Calculated properties

At the Boltzmann equation in PET-MAD, on a structure that the potential relaxed and DFT didn't, with Al's mass set to 69.7 level, ZnAl3ON3 (space group P3m1, no. 156) (temperature: 300, grain: 20, mass of: Al, mass: 69.7) shows an average κ_L at 300 K (MLIP, BTE, one element's mass modified) of 80.20 W m⁻¹ K⁻¹, a κ_L along the highest-κ_L direction with one element's mass modified (BTE, MLIP, 300 K) of 95.03 W m⁻¹ K⁻¹, a Boltzmann-transport lattice thermal conductivity κ_l along the poorest-conducting direction at 300 K from a machine-learned force field after mass substitution on one element of 50.54 W m⁻¹ K⁻¹, a κ_lat anisotropy (max/min) at 300 K from the phonon BTE using an ML potential, with mass substitution on one element of 1.88, an average κ_L at 300 K without isotope scattering (MLIP, BTE, one element's mass altered) of 83.34 W m⁻¹ K⁻¹ and a mean frequency-normalised phonon broadening at 300 K from Boltzmann transport using an ML force field with one element's atomic mass artificially changed of 0.50 %. In experiments on MgTe (P63mc), the volume is 32.42 Å³/atom (diffraction). At the r2SCANh level, MgTe (magnesium telluride) (space group Fm-3m, no. 225) shows a mean atomic volume of 26.3 Å3/atom. In experiments on MnSe2 (Pa-3), the formation enthalpy is -180.5 kJ/mol (298 K). According to r2SCAN, pyrite-type manganese diselenide has a formation energy per atom of -0.63 eV per atom. At the r2SCAN+rVV10 level, CsBi(CO3)2 (space group P21) shows a mean atomic volume of 15.3 Å3/atom. At the phonons alone in r2SCAN, at 300 K level, Ni3CuP8 (space group C2/m, no. 12) (spin-orbit: if heavy) shows an intrinsic (phonon-limited) resistivity ρ_e-ph at T = 300 K (r²SCAN plus SOC correction, if any) of 18.70 μΩ·cm and an electron MFP at 300 K (r²SCAN, incl. SOC correction if any) of 12.5 nm. At the r2SCAN level, CaDy2Ta2WN6 (space group C222_1, no. 20) shows a formation energy per atom of -1.47 eV per atom. At the r2SCAN level, CsRbCa2H6 (space group Fm-3m, no. 225) shows a mean atomic volume of 18.9 Å3/atom. According to r2SCAN, the (0001) facet of CdHfS3 (space group R-3, no. 148) has an ionization potential of 6.54 eV.